Calculated properties

r²SCAN run on BeAu2GeSe4 (Ama2) finished: calculated band gap = 0.0 eV
PBEsol run on ordered YGa2Al0.5In0.5N4 (Amm2) finished: calculated band gap = 1.2 eV
PBEsol run on Sc5SiTe4 (I4/m), +3% biaxial strain in the (001) plane finished: calculated band gap = 0.0 eV
HSE06 run on Pt5O8 (F-43m) finished: calculated band gap = 0.7 eV
HISS run on MnCo2B4 (Immm) finished: calculated band gap = 0.0 eV
TPSSh run on AgC2N3 (Cmcm), +2% uniaxial strain along [001] finished: calculated band gap = 3.7 eV
HSE06 run on CsRbPtC2 (P3m1) finished: calculated band gap = 1.9 eV
PBEsol run on B8 BaO, under 4 GPa finished: calculated band gap = 2.3 eV [measured: BaO (Fm-3m) at ambient pressure: band gap = 4.2 eV (single crystal)]
PBEsol run on GdAgS2 (I4_1md) finished: calculated band gap = 0.8 eV
LDA run on SrAgCl6 (R-3m) (remark: doubtful: it relaxed to a cell whose proportions differ from the given one's by over 8%) finished: calculated band gap = 0.0 eV
HSE06 run on MgHfPtZn (P4_2/mmc), biaxial ε_∥ = +1.2%, (001) plane finished: calculated band gap = 0.0 eV
HSE06+D3(BJ) run on C9H9ClO3 (P2_1), under 2 GPa finished: calculated band gap = 4.2 eV
HSE06+D3 run on LaOBr (P4/nmm), on the lattice of YOBr finished: calculated band gap = 5.0 eV [measured: unstrained LaOBr (P4/nmm): optical gap = 5.35 eV (powder, diffuse reflectance edge)]
PBEsol+SOC run on UCr2 (Imma) finished: calculated band gap = 0.0 eV
rMGGAC run on Y2SeO6 (I-42m), biaxial ε_∥ = -1%, (110) plane finished: calculated band gap = 4.6 eV
mTASK run on ZnNbVO6 (Cm), -2% strain applied along the [100] axis finished: calculated band gap = 3.2 eV
r²SCAN run on VPd6In (P4/mmm), at 5 GPa finished: calculated band gap = 0.0 eV
evGW0@PBEsol run on SiSe2 (P2_1/c) finished: calculated band gap = 4.0 eV [measured: SiSe2 (phase not stated): band gap = 2.4 eV]
GW (G0W0 from PBE) run on YTaNi2Sn2 (R3m) (remark: doubtful: the step to a band edge, which was taken from another method's bands, may not hold here) finished: calculated band gap = 0.7 eV
HSE06 run on ordered SrSb1.5As0.5P (P1) finished: calculated band gap = 0.5 eV
HSE06 run on KBaAgHfS4 (P-42c) finished: calculated band gap = 2.7 eV
HSE06 run on TiNi2Si6 (P-3m1), biaxial ε_∥ = -3%, (0001) plane finished: calculated band gap = 0.0 eV
HSE06 run on Hf3Pt2NiAl3 (P-62m), +2.4% strain applied along the [0001] axis finished: calculated band gap = 0.0 eV
DD-r2SCANH run on MgHF (Cmmm) finished: calculated band gap = 7.6 eV
PBEsol run on KCd2Ge2As3 (R-3m) finished: calculated band gap = 0.0 eV
HSE06+D3 run on InGaTe3 (Cmc2_1) finished: calculated band gap = 1.2 eV
HSE06 run on Fe2Co3Al (C2/m) finished: calculated band gap = 0.0 eV
HSE06@PBE run on rock-salt NaF, biaxial ε_∥ = +1.6%, (001) plane finished: calculated band gap = 8.3 eV [measured: unstrained NaF (Fm-3m): band gap = 11.9 eV]
LDA run on In5GaAs2Sb4 (Cm), (010) plane strained biaxially by +1%, remaining dimensions unchanged finished: calculated band gap = 0.0 eV
r²SCAN run on Zr2HfS2Se4 (P3m1), keeping the Zr2TiS2Se4 lattice finished: calculated band gap = 0.4 eV
DD-PBE0 run on SrSbS4 (P-1) finished: calculated band gap = 1.3 eV
MVS run on Co6IrGe4 (P3m1) finished: calculated band gap = 0.0 eV